Computed values

* CuZn intermetallic in R-3m, (0001)-plane biaxial strain: +0.75%: MACE-MPA-0 (machine-learned potential) volume 13 Å³/atom [measured: unstrained CuZn (Pm-3m): volume 12.77 Å³/atom (diffraction)]